Relaxed structures from a DFT study of vanadium (V, which isn't a vacancy) on Zn's site in ZnTe (F-43m)

They can include metastable forms and reference structures, such as a clean host or a free molecule. Learned potentials proposed many of the starting structures, and made any amorphous part.

A periodic cell (Te27VZn26, charge +3), relaxed in r2SCAN+rVV10 with forces of up to 0.15 eV/Å left:
54
Lattice="9.1221 0 -9.1221 0 9.1221 -9.1221 9.1221 9.1221 0" pbc="T T T"
Te 10.555 10.566 -16.818
Te 13.682 13.68 -16.699
Te 16.732 16.746 -16.735
Te 10.64 7.61 -13.667
Te 7.617 10.623 -13.659
Te 13.686 10.687 -13.679
Te 10.668 13.681 -13.682
Te 16.704 13.68 -13.682
Te 13.683 16.708 -13.682
Zn 6.095 6.104 -12.145
Zn 9.13 9.119 -12.125
Zn 12.142 12.159 -12.136
Te 13.684 13.679 -10.659
Te 10.633 4.58 -10.633
Te 7.601 7.598 -10.644
Te 13.667 7.605 -10.643
Te 4.585 10.623 -10.626
Te 10.643 10.639 -10.643
Te 16.796 10.586 -10.559
Te 7.611 13.655 -10.635
Te 10.639 16.747 -10.624
Zn 9.123 6.123 -9.122
Zn 6.119 9.118 -9.113
Zn 12.127 9.115 -9.133
Zn 9.121 12.129 -9.122
V 9.116 18.186 -9.127
Zn 6.007 3.121 -9.021
Zn 3.104 6.028 -9.032
Te 7.611 4.581 -7.611
Te 4.577 7.61 -7.602
Te 10.642 7.598 -7.602
Te 7.601 10.638 -7.601
Te 13.655 10.62 -7.619
Te 10.629 13.654 -7.613
Zn 3.048 3.057 -6.074
Zn 6.066 6.081 -6.063
Zn 12.149 6.107 -6.095
Zn 9.112 9.115 -6.116
Zn 6.107 12.159 -6.101
Zn 6.014 0.1 -6.014
Zn 9.024 3.132 -5.996
Zn 0.084 6.031 -6.018
Zn 3.116 9.06 -6.005
Te 4.559 4.55 -4.562
Te 7.602 7.603 -4.576
Te 10.624 10.622 -4.588
Zn 3.109 0.101 -3.109
Zn 0.096 3.122 -3.114
Zn 9.046 6.033 -3.096
Zn 3.058 6.082 -3.057
Zn 6.019 9.06 -3.103
Zn 6.074 3.059 -3.047
Zn 3.122 3.129 -0.097
Zn 6.023 6.03 -0.082

A periodic cell (Te27VZn26, charge +3, net moment 2 μB), relaxed in r2SCAN+rVV10 with forces of up to 0.13 eV/Å left:
54
Lattice="9.1221 0 -9.1221 0 9.1221 -9.1221 9.1221 9.1221 0" pbc="T T T"
Te 10.64 10.645 -16.729
Te 13.676 13.656 -16.714
Te 16.685 16.678 -16.685
Zn 12.177 9.127 -15.189
Zn 15.212 12.178 -15.208
Te 10.638 7.597 -13.681
Te 7.597 10.637 -13.68
Te 13.681 10.639 -13.684
Te 10.653 13.657 -13.689
Te 16.715 13.661 -13.677
Te 13.683 16.707 -13.682
Zn 6.085 6.098 -12.158
Zn 12.167 6.101 -12.166
Zn 9.115 9.149 -12.159
Zn 15.186 9.127 -12.178
Zn 12.157 12.178 -12.153
Te 10.684 16.678 -10.677
Te 10.643 4.563 -10.642
Te 7.6 7.59 -10.643
Te 13.68 7.593 -10.64
Te 4.566 10.638 -10.649
Te 10.64 10.624 -10.639
Te 16.715 10.658 -10.647
Te 7.604 13.666 -10.641
Te 13.688 13.659 -10.647
Zn 6.062 3.077 -9.083
Zn 3.077 6.061 -9.091
Zn 9.123 6.111 -9.12
Zn 6.084 9.149 -9.129
Zn 12.162 9.149 -9.112
Zn 9.123 12.181 -9.12
V 9.113 18.182 -9.131
Te 7.603 4.562 -7.598
Te 4.565 7.595 -7.602
Te 10.644 7.59 -7.599
Te 7.604 10.625 -7.604
Te 13.679 10.637 -7.594
Te 10.641 13.667 -7.601
Zn 3.042 3.061 -6.076
Zn 9.093 3.075 -6.059
Zn 6.08 6.101 -6.074
Zn 12.161 6.102 -6.081
Zn 9.13 9.149 -6.081
Zn 6.051 0.032 -6.05
Zn 0.028 6.061 -6.047
Te 4.561 4.558 -4.561
Te 7.606 7.595 -4.56
Te 10.647 10.635 -4.563
Zn 3.073 0.033 -3.069
Zn 0.036 3.078 -3.062
Zn 9.1 6.062 -3.071
Zn 6.082 3.064 -3.043
Zn 3.06 3.074 -0.031
Zn 6.049 6.061 -0.022

A periodic cell (Te27VZn26, charge +1, net moment 2 μB), relaxed in r2SCAN+rVV10 with forces of up to 0.10 eV/Å left:
54
Lattice="9.1221 0 -9.1221 0 9.1221 -9.1221 9.1221 9.1221 0" pbc="T T T"
Te 10.629 10.643 -16.74
Te 13.678 13.675 -16.713
Te 16.677 16.688 -16.677
Te 10.642 7.603 -13.678
Te 7.605 10.642 -13.673
Te 13.681 10.65 -13.684
Te 10.652 13.675 -13.687
Te 16.714 13.676 -13.68
Te 13.683 16.712 -13.683
Zn 6.091 6.093 -12.152
Zn 9.124 9.128 -12.151
Zn 12.158 12.163 -12.155
Te 13.685 13.677 -10.651
Te 10.691 16.687 -10.686
Te 10.643 4.569 -10.642
Te 7.602 7.6 -10.642
Te 13.679 7.602 -10.641
Te 4.573 10.642 -10.638
Te 10.642 10.642 -10.642
Te 16.727 10.653 -10.637
Te 7.602 13.675 -10.641
Zn 6.059 3.074 -9.084
Zn 3.079 6.056 -9.084
Zn 9.122 6.097 -9.119
Zn 6.093 9.127 -9.118
Zn 12.154 9.127 -9.122
Zn 9.124 12.162 -9.12
V 9.113 18.164 -9.131
Te 7.601 4.568 -7.6
Te 4.566 7.603 -7.601
Te 10.642 7.601 -7.601
Te 7.603 10.643 -7.601
Te 13.672 10.642 -7.604
Te 10.641 13.676 -7.602
Zn 3.044 3.056 -6.074
Zn 9.092 3.071 -6.059
Zn 6.077 6.09 -6.072
Zn 12.156 6.093 -6.088
Zn 3.056 9.113 -6.065
Zn 9.123 9.128 -6.088
Zn 6.088 12.162 -6.085
Zn 6.044 0.056 -6.041
Zn 0.034 6.056 -6.044
Te 4.561 4.562 -4.561
Te 7.603 7.602 -4.563
Te 10.64 10.641 -4.567
Zn 3.083 0.056 -3.075
Zn 0.036 3.075 -3.061
Zn 9.092 6.054 -3.073
Zn 6.063 9.111 -3.058
Zn 6.08 3.057 -3.043
Zn 3.048 6.09 -3.045
Zn 3.063 3.071 -0.032
Zn 6.048 6.054 -0.03

A periodic cell (Te27VZn26, charge -1, net moment 4 μB), relaxed in r2SCAN+rVV10 with forces of up to 0.14 eV/Å left:
54
Lattice="9.1221 0 -9.1221 0 9.1221 -9.1221 9.1221 9.1221 0" pbc="T T T"
Zn 12.163 12.18 -18.215
Zn 15.216 15.201 -18.222
Te 13.685 13.685 -16.717
Te 16.738 16.681 -16.733
Te 10.714 10.69 -16.648
Zn 12.174 9.131 -15.189
Zn 9.148 12.181 -15.199
Zn 15.193 12.171 -15.192
Zn 12.171 15.207 -15.195
Zn 18.228 15.198 -15.21
Zn 15.238 18.21 -15.231
Te 10.641 7.587 -13.687
Te 7.603 10.638 -13.692
Te 13.683 10.641 -13.683
Te 10.649 13.685 -13.68
Te 16.715 13.685 -13.685
Te 13.682 16.737 -13.683
Zn 12.158 6.088 -12.154
Zn 9.128 9.127 -12.172
Zn 15.194 9.131 -12.174
Zn 6.078 12.151 -12.161
Zn 12.174 12.171 -12.173
Zn 18.22 12.182 -12.164
Zn 9.143 15.2 -12.152
Zn 15.198 15.209 -12.168
Zn 12.131 18.21 -12.131
Te 16.652 10.692 -10.719
Te 13.679 13.685 -10.65
Te 10.641 4.555 -10.641
Te 7.6 7.601 -10.643
Te 13.691 7.587 -10.641
Te 4.545 10.635 -10.639
Te 10.647 10.64 -10.646
Te 7.596 13.669 -10.647
Te 10.628 16.684 -10.628
V 9.119 0.109 -9.121
Zn 9.123 6.084 -9.12
Zn 6.069 9.127 -9.115
Zn 12.176 9.125 -9.126
Zn 9.123 12.17 -9.121
Zn 15.204 12.18 -9.149
Zn 12.152 15.2 -9.14
Te 7.602 4.554 -7.603
Te 4.553 7.587 -7.603
Te 10.644 7.6 -7.6
Te 7.596 10.64 -7.597
Te 13.698 10.634 -7.605
Te 10.648 13.666 -7.595
Zn 6.088 6.088 -6.087
Zn 9.117 9.126 -6.069
Zn 12.169 12.149 -6.077
Te 4.561 4.555 -4.56
Te 7.602 7.587 -4.555
Te 10.639 10.636 -4.549

A periodic cell (Te27VZn26, charge -3), relaxed in r2SCAN+rVV10 with forces of up to 0.13 eV/Å left:
54
Lattice="9.1221 0 -9.1221 0 9.1221 -9.1221 9.1221 9.1221 0" pbc="T T T"
Zn 12.178 12.154 -18.213
Zn 15.259 15.237 -18.157
Te 16.868 16.833 -16.902
Te 13.679 13.692 -16.708
Te 10.764 10.698 -16.563
Zn 18.124 15.23 -15.296
Zn 15.279 18.108 -15.296
Zn 15.174 12.18 -15.183
Zn 12.192 15.21 -15.173
Zn 9.139 12.183 -15.147
Te 10.605 7.543 -13.689
Te 7.58 10.615 -13.699
Te 13.673 10.637 -13.686
Te 10.662 13.712 -13.659
Te 16.712 13.679 -13.68
Te 13.69 16.767 -13.675
Zn 9.128 9.129 -12.181
Zn 15.188 9.141 -12.162
Zn 12.18 12.18 -12.18
Zn 15.178 15.197 -12.184
Zn 12.137 6.074 -12.138
Zn 6.067 12.113 -12.144
Zn 18.143 12.096 -12.147
Zn 9.174 15.236 -12.091
Zn 12.053 18.083 -12.085
Te 7.568 13.668 -10.65
Te 10.618 4.515 -10.643
Te 7.599 7.596 -10.639
Te 13.691 7.569 -10.634
Te 16.737 10.527 -10.614
Te 4.516 10.599 -10.649
Te 10.643 10.641 -10.642
Te 13.681 13.687 -10.639
Te 10.431 16.837 -10.488
Zn 15.209 12.105 -9.206
Zn 12.049 15.238 -9.243
Zn 9.12 6.06 -9.112
Zn 6.047 9.123 -9.107
Zn 12.189 9.124 -9.122
Zn 9.106 12.189 -9.117
V 9.22 0.238 -9
Te 7.589 4.522 -7.605
Te 4.531 7.545 -7.626
Te 10.64 7.596 -7.596
Te 7.586 10.631 -7.59
Te 13.699 10.626 -7.589
Te 10.64 13.675 -7.596
Zn 6.079 6.074 -6.093
Zn 12.141 12.133 -6.089
Zn 3.067 9.041 -6.036
Zn 9.108 9.121 -6.042
Te 4.547 4.536 -4.554
Te 7.587 7.57 -4.542
Te 10.643 10.621 -4.534

A periodic cell (Te27VZn26, charge -3, net moment 4 μB), relaxed in r2SCAN+rVV10:
54
Lattice="9.1221 0 -9.1221 0 9.1221 -9.1221 9.1221 9.1221 0" pbc="T T T"
Zn 12.15 12.142 -18.189
Zn 15.226 15.233 -18.192
Te 10.685 10.661 -16.664
Te 13.684 13.692 -16.719
Te 16.726 16.744 -16.725
Zn 12.169 9.157 -15.192
Zn 9.173 12.151 -15.194
Zn 15.184 12.178 -15.2
Zn 18.192 15.232 -15.23
Zn 15.22 18.209 -15.213
Te 10.65 7.588 -13.69
Te 7.602 10.642 -13.683
Te 13.691 10.661 -13.674
Te 10.652 13.701 -13.675
Te 16.722 13.688 -13.684
Te 13.685 16.719 -13.682
Zn 9.127 9.117 -12.177
Zn 15.202 9.151 -12.164
Zn 18.19 12.14 -12.159
Zn 12.169 12.178 -12.18
Zn 15.198 15.198 -12.169
Zn 12.147 18.209 -12.155
Zn 12.15 6.072 -12.149
Zn 6.092 12.161 -12.146
Zn 9.163 15.233 -12.14
Te 16.695 10.645 -10.676
Te 10.647 4.522 -10.641
Te 7.609 7.597 -10.633
Te 13.699 7.587 -10.644
Te 4.551 10.641 -10.641
Te 10.649 10.647 -10.643
Te 7.601 13.709 -10.639
Te 13.685 13.688 -10.643
Te 10.643 16.739 -10.647
Zn 15.218 12.141 -9.178
Zn 12.136 15.23 -9.177
V 9.14 0.064 -9.112
Zn 9.12 6.045 -9.123
Zn 6.06 9.117 -9.117
Zn 12.173 9.116 -9.137
Zn 9.113 12.177 -9.131
Te 7.604 4.524 -7.592
Te 4.548 7.587 -7.592
Te 10.641 7.597 -7.605
Te 7.599 10.648 -7.598
Te 13.695 10.638 -7.602
Te 10.641 13.701 -7.603
Zn 6.091 6.073 -6.093
Zn 12.164 6.079 -6.083
Zn 9.106 9.115 -6.078
Zn 12.15 12.158 -6.099
Te 4.563 4.548 -4.557
Te 10.642 10.64 -4.558
Te 7.599 7.59 -4.549

A periodic cell (Te27VZn26, charge -2, net moment 5 μB), relaxed in r2SCAN+rVV10:
54
Lattice="9.1221 0 -9.1221 0 9.1221 -9.1221 9.1221 9.1221 0" pbc="T T T"
Zn 12.144 12.14 -18.187
Zn 15.225 15.228 -18.184
Te 10.658 10.641 -16.7
Te 13.679 13.68 -16.72
Te 16.717 16.73 -16.714
Zn 12.156 9.17 -15.208
Zn 9.176 12.139 -15.21
Zn 15.186 12.182 -15.185
Zn 12.171 15.192 -15.195
Zn 18.192 15.231 -15.221
Zn 15.217 18.206 -15.209
Te 10.642 7.596 -13.692
Te 7.599 10.64 -13.685
Te 13.683 10.646 -13.681
Te 10.645 13.68 -13.686
Te 16.718 13.682 -13.681
Te 13.685 16.711 -13.684
Zn 9.128 9.128 -12.174
Zn 15.213 9.166 -12.152
Zn 18.191 12.141 -12.155
Zn 12.18 12.184 -12.179
Zn 15.2 15.197 -12.167
Zn 12.152 18.203 -12.158
Zn 12.147 6.095 -12.143
Zn 6.09 12.167 -12.146
Zn 9.173 15.225 -12.144
Te 16.704 10.646 -10.664
Te 10.656 16.718 -10.657
Te 10.64 4.529 -10.645
Te 7.604 7.597 -10.638
Te 13.696 7.592 -10.64
Te 4.546 10.638 -10.646
Te 10.645 10.648 -10.643
Te 7.599 13.703 -10.642
Te 13.688 13.681 -10.648
Zn 15.219 12.143 -9.174
Zn 12.147 15.226 -9.174
Zn 9.123 6.057 -9.119
Zn 6.065 9.129 -9.116
Zn 12.18 9.127 -9.125
Zn 9.123 12.194 -9.12
Te 7.601 4.529 -7.597
Te 4.548 7.594 -7.601
Te 10.641 7.595 -7.602
Te 7.599 10.647 -7.6
Te 13.691 10.64 -7.599
Te 10.644 13.705 -7.6
Zn 6.098 6.094 -6.096
Zn 9.118 9.127 -6.066
Zn 12.156 12.169 -6.091
Te 4.561 4.565 -4.559
Te 10.645 10.641 -4.557
Te 7.602 7.593 -4.549
V 0.005 0.012 -0.009

A periodic cell (Te27VZn26, net moment 3 μB), relaxed in r2SCAN+rVV10 with forces of up to 0.17 eV/Å left:
54
Lattice="9.1221 0 -9.1221 0 9.1221 -9.1221 9.1221 9.1221 0" pbc="T T T"
Te 13.689 13.687 -16.717
Te 16.709 16.705 -16.722
Te 10.763 10.684 -16.599
Zn 9.121 6.087 -15.2
Zn 9.12 12.183 -15.173
Te 10.642 7.587 -13.671
Te 7.601 10.637 -13.679
Te 13.683 10.659 -13.681
Te 10.65 13.687 -13.676
Te 16.717 13.685 -13.687
Te 13.682 16.718 -13.683
Zn 6.083 6.088 -12.16
Zn 12.155 6.068 -12.153
Zn 9.125 9.128 -12.158
Zn 12.159 12.171 -12.157
Te 16.623 10.647 -10.743
Te 10.645 16.704 -10.656
Te 10.632 4.538 -10.635
Te 7.602 7.597 -10.641
Te 13.67 7.588 -10.645
Te 4.564 10.637 -10.642
Te 10.642 10.641 -10.642
Te 7.599 13.677 -10.644
Te 13.678 13.685 -10.649
V 9.142 0.126 -9.103
Zn 3.043 6.086 -9.122
Zn 9.123 6.084 -9.12
Zn 15.196 6.082 -9.124
Zn 6.085 9.128 -9.118
Zn 12.161 9.127 -9.123
Zn 3.068 12.18 -9.12
Zn 9.122 12.173 -9.121
Zn 15.186 12.169 -9.129
Te 7.606 4.538 -7.612
Te 4.57 7.588 -7.601
Te 10.642 7.597 -7.602
Te 7.601 10.641 -7.602
Te 13.679 10.636 -7.603
Te 10.643 13.678 -7.601
Zn 6.08 0.002 -6.078
Zn 3.042 3.046 -6.081
Zn 6.088 6.069 -6.09
Zn 12.162 6.088 -6.081
Zn 9.12 9.127 -6.082
Zn 6.086 12.17 -6.084
Zn 3.102 9.084 -6.018
Te 4.56 4.555 -4.562
Te 7.598 7.587 -4.574
Te 10.641 10.636 -4.565
Zn 6.024 9.088 -3.098
Zn 9.116 12.17 -3.058
Zn 3.043 0.002 -3.042
Zn 6.081 3.046 -3.039
Zn 9.119 6.081 -3.048

A periodic cell (Te27VZn26, charge +2, net moment 1 μB), relaxed in r2SCAN+rVV10 with forces of up to 0.11 eV/Å left:
54
Lattice="9.1221 0 -9.1221 0 9.1221 -9.1221 9.1221 9.1221 0" pbc="T T T"
Te 10.633 10.644 -16.732
Te 13.676 13.666 -16.715
Te 16.687 16.685 -16.686
Te 10.64 7.598 -13.681
Te 7.599 10.639 -13.679
Te 13.682 10.641 -13.684
Te 10.652 13.667 -13.689
Te 16.715 13.669 -13.678
Te 13.683 16.712 -13.682
Zn 6.086 6.095 -12.158
Zn 9.119 9.139 -12.158
Zn 12.159 12.171 -12.155
Te 10.682 16.683 -10.676
Te 10.642 4.566 -10.641
Te 7.601 7.595 -10.644
Te 13.679 7.595 -10.641
Te 4.566 10.641 -10.647
Te 10.642 10.633 -10.641
Te 16.722 10.656 -10.642
Te 7.604 13.673 -10.641
Te 13.688 13.669 -10.648
Zn 6.061 3.077 -9.082
Zn 3.077 6.057 -9.087
Zn 9.123 6.105 -9.12
Zn 6.086 9.14 -9.126
Zn 12.161 9.14 -9.115
Zn 9.123 12.172 -9.121
V 9.114 18.18 -9.13
Te 7.604 4.567 -7.598
Te 4.566 7.597 -7.601
Te 10.644 7.595 -7.6
Te 7.602 10.633 -7.602
Te 13.679 10.641 -7.597
Te 10.64 13.672 -7.602
Zn 3.041 3.057 -6.077
Zn 9.09 3.074 -6.056
Zn 6.077 6.094 -6.072
Zn 12.16 6.097 -6.083
Zn 3.056 9.117 -6.066
Zn 9.126 9.139 -6.083
Zn 6.087 12.171 -6.085
Zn 6.051 0.04 -6.048
Zn 0.031 6.058 -6.047
Te 4.561 4.558 -4.561
Te 7.604 7.596 -4.561
Te 10.645 10.638 -4.564
Zn 3.074 0.04 -3.07
Zn 0.038 3.078 -3.064
Zn 9.098 6.058 -3.071
Zn 6.064 9.117 -3.056
Zn 6.083 3.06 -3.042
Zn 3.046 6.093 -3.046
Zn 3.061 3.072 -0.032
Zn 6.05 6.058 -0.025

A periodic cell (Te64VZn63, charge +1, net moment 2 μB), relaxed in r2SCAN+rVV10:
128
Lattice="-12.1628 0 12.1628 0 12.1628 12.1628 -12.1628 12.1628 0" pbc="T T T"
Zn -3.063 3.064 0.027
Zn -6.077 6.078 0.013
Zn -9.086 9.089 0.029
Zn -6.087 3.051 3.048
Zn -9.115 6.078 3.048
Zn -3.049 6.088 3.048
Zn -6.077 9.116 3.049
Zn -3.078 0.037 3.076
Zn -0.03 3.064 3.062
Zn -12.135 9.089 3.076
Zn -9.101 12.14 3.062
Te -4.562 4.561 4.563
Te -7.601 7.599 4.562
Te -10.643 10.641 4.569
Te -13.682 13.681 4.571
Zn -6.082 0.015 6.081
Zn -9.115 3.05 6.076
Zn -3.049 3.05 6.087
Zn -12.15 6.078 6.086
Zn -6.081 6.084 6.082
Zn -0.013 6.077 6.076
Zn -15.201 9.125 6.09
Zn -9.115 9.116 6.085
Zn -3.048 9.116 6.077
Zn -12.162 12.163 6.099
Zn -6.082 12.151 6.081
Zn -9.123 15.201 6.087
Te -7.6 4.561 7.601
Te -10.641 7.602 7.604
Te -4.561 7.6 7.602
Te -13.684 10.64 7.604
Te -7.604 10.639 7.604
Te -16.723 13.682 7.603
Te -10.641 13.684 7.605
Te -13.684 16.72 7.603
Zn -9.086 0.037 9.086
Zn -12.136 3.064 9.1
Zn -6.076 3.051 9.114
Zn -15.201 6.089 9.124
Zn -9.115 6.088 9.114
Zn -3.048 6.078 9.114
Zn -18.236 9.125 9.125
Zn -12.162 9.125 9.124
Zn -6.087 9.116 9.114
Zn -0.03 9.088 9.086
Zn -3.063 12.14 9.1
Zn -15.202 12.165 9.124
Zn -9.124 12.162 9.124
Zn -12.165 15.203 9.124
Zn -6.088 15.201 9.123
Zn -9.124 18.236 9.124
Te -10.644 4.567 10.643
Te -13.684 7.603 10.641
Te -7.604 7.601 10.642
Te -16.722 10.641 10.642
Te -10.642 10.641 10.643
Te -4.569 10.641 10.642
Te -19.755 13.681 10.644
Te -13.683 13.682 10.642
Te -7.604 13.684 10.642
Te -16.722 16.72 10.641
Te -10.641 16.721 10.642
Te -13.682 19.754 10.643
Zn -9.101 3.065 12.133
Zn -6.087 6.077 12.149
Zn -3.077 9.088 12.132
Zn -12.163 6.1 12.163
Zn -15.202 9.125 12.164
Zn -9.124 9.126 12.161
Zn -18.226 12.163 12.164
Zn -12.163 12.165 12.163
Zn -6.099 12.163 12.161
Zn -15.202 15.203 12.161
Zn -9.124 15.203 12.165
Zn -12.163 18.228 12.163
V -12.16 24.28 12.166
Te -13.682 4.567 13.682
Te -16.722 7.602 13.684
Te -10.641 7.603 13.685
Te -19.757 10.642 13.683
Te -13.683 10.641 13.684
Te -7.603 10.641 13.685
Te -22.808 13.681 13.68
Te -16.721 13.684 13.685
Te -10.642 13.682 13.684
Te -4.57 13.681 13.682
Te -19.766 16.719 13.687
Te -13.684 16.72 13.685
Te -7.603 16.721 13.685
Te -16.73 19.756 13.687
Te -10.642 19.755 13.683
Te -13.708 22.783 13.705
Zn -9.125 6.089 15.201
Zn -12.164 9.125 15.202
Zn -6.091 9.125 15.2
Zn -15.201 12.162 15.202
Zn -9.124 12.166 15.202
Zn -18.238 15.201 15.202
Zn -12.161 15.203 15.202
Zn -15.202 18.236 15.202
Te -13.684 7.601 16.722
Te -16.721 10.639 16.722
Te -10.641 10.641 16.722
Te -19.762 13.684 16.726
Te -13.684 13.684 16.722
Te -7.603 13.683 16.723
Te -22.802 16.719 16.722
Te -16.725 16.722 16.726
Te -10.64 16.721 16.723
Te -19.764 19.762 16.724
Te -13.687 19.756 16.73
Te -16.728 22.799 16.729
Zn -9.125 9.125 18.235
Zn -12.164 12.163 18.227
Zn -15.202 15.201 18.238
Zn -18.244 18.246 18.244
Te -13.683 10.642 19.757
Te -16.726 13.684 19.763
Te -10.644 13.681 19.756
Te -19.762 16.722 19.763
Te -13.686 16.721 19.766
Te -22.801 19.756 19.759
Te -16.724 19.762 19.765
Te -19.76 22.799 19.76
Te -13.677 13.675 22.812
Te -16.723 16.721 22.802
Te -19.758 19.756 22.801
Te -22.782 22.784 22.782

A periodic cell (Te64VZn63, charge -1, net moment 4 μB), relaxed in r2SCAN+rVV10:
128
Lattice="-12.1628 0 12.1628 0 12.1628 12.1628 -12.1628 12.1628 0" pbc="T T T"
Te -13.679 13.678 4.545
Te -4.56 4.556 4.56
Te -7.601 7.598 4.561
Te -10.643 10.633 4.553
Zn -6.082 6.079 6.082
Zn -9.13 9.128 6.075
Zn -12.16 12.161 6.062
Zn -15.195 15.191 6.07
Te -7.602 4.556 7.603
Te -10.642 7.597 7.602
Te -4.56 7.598 7.603
Te -13.682 10.642 7.6
Te -7.6 10.637 7.601
Te -16.725 13.679 7.601
Te -10.644 13.677 7.6
Te -13.683 16.719 7.599
Zn -9.13 6.073 9.129
Zn -12.166 9.12 9.119
Zn -6.075 9.128 9.131
Zn -15.206 12.159 9.12
Zn -9.119 12.165 9.119
Zn -18.257 15.189 9.132
Zn -12.159 15.204 9.119
Zn -15.2 18.244 9.126
Te -10.643 4.552 10.644
Te -13.682 7.598 10.644
Te -7.601 7.597 10.643
Te -16.726 10.642 10.644
Te -10.642 10.639 10.643
Te -4.55 10.633 10.645
Te -19.783 13.676 10.646
Te -13.683 13.68 10.643
Te -7.598 13.677 10.645
Te -16.727 16.718 10.642
Te -10.643 16.721 10.644
Te -13.686 19.759 10.639
V -12.166 0.118 12.166
Zn -12.163 6.069 12.163
Zn -15.207 9.12 12.159
Zn -9.119 9.12 12.166
Zn -18.265 12.161 12.165
Zn -12.163 12.162 12.163
Zn -6.06 12.161 12.16
Zn -21.282 15.217 12.192
Zn -15.207 15.204 12.167
Zn -9.119 15.204 12.159
Zn -18.238 18.249 12.169
Zn -12.163 18.257 12.163
Zn -15.194 21.28 12.187
Te -13.682 4.552 13.682
Te -16.724 7.597 13.684
Te -10.643 7.599 13.683
Te -19.774 10.634 13.682
Te -13.683 10.639 13.684
Te -7.599 10.642 13.683
Te -16.726 13.677 13.682
Te -10.642 13.68 13.684
Te -4.54 13.675 13.682
Te -19.746 16.738 13.688
Te -13.682 16.721 13.683
Te -7.597 16.718 13.684
Te -16.731 19.755 13.689
Te -10.638 19.76 13.687
Te -13.663 22.767 13.668
Te -22.732 13.73 13.757
Zn -15.197 6.074 15.196
Zn -18.251 9.128 15.195
Zn -12.16 9.12 15.207
Zn -21.268 12.173 15.222
Zn -15.207 12.165 15.207
Zn -9.12 12.159 15.205
Zn -24.297 15.217 15.207
Zn -18.245 15.204 15.209
Zn -12.167 15.204 15.207
Zn -6.068 15.189 15.193
Zn -21.281 18.242 15.207
Zn -15.207 18.244 15.207
Zn -9.126 18.243 15.199
Zn -18.242 21.282 15.206
Zn -12.184 21.279 15.197
Zn -15.167 24.281 15.173
Te -13.683 7.597 16.724
Te -16.725 10.638 16.725
Te -10.643 10.642 16.727
Te -19.745 13.687 16.742
Te -13.681 13.677 16.727
Te -7.599 13.679 16.726
Te -22.8 16.738 16.743
Te -16.723 16.722 16.725
Te -10.641 16.719 16.728
Te -19.763 19.764 16.726
Te -13.688 19.754 16.732
Te -16.721 22.804 16.722
Zn -18.244 12.168 18.244
Zn -21.279 15.204 18.243
Zn -15.209 15.204 18.245
Zn -18.244 18.244 18.244
Zn -12.169 18.248 18.238
Zn -21.283 21.282 18.247
Zn -15.206 21.281 18.241
Zn -18.244 24.315 18.244
Zn -15.196 9.128 18.25
Zn -12.165 12.161 18.264
Zn -9.131 15.19 18.255
Zn -24.32 18.249 18.25
Te -16.742 13.686 19.746
Te -13.688 16.738 19.747
Te -13.681 10.633 19.773
Te -10.644 13.677 19.781
Te -19.764 16.722 19.765
Te -22.799 19.755 19.758
Te -16.724 19.763 19.765
Te -19.766 22.804 19.767
Zn -15.221 12.172 21.266
Zn -18.243 15.203 21.279
Zn -12.19 15.218 21.28
Zn -21.282 18.245 21.282
Zn -15.207 18.241 21.281
Zn -24.303 21.281 21.294
Zn -18.247 21.281 21.283
Zn -21.319 24.283 21.318
Te -13.754 13.729 22.729
Te -16.741 16.736 22.801
Te -19.758 19.756 22.801
Te -22.826 22.772 22.824
Zn -15.206 15.215 24.296
Zn -18.25 18.248 24.319
Zn -21.296 21.282 24.302
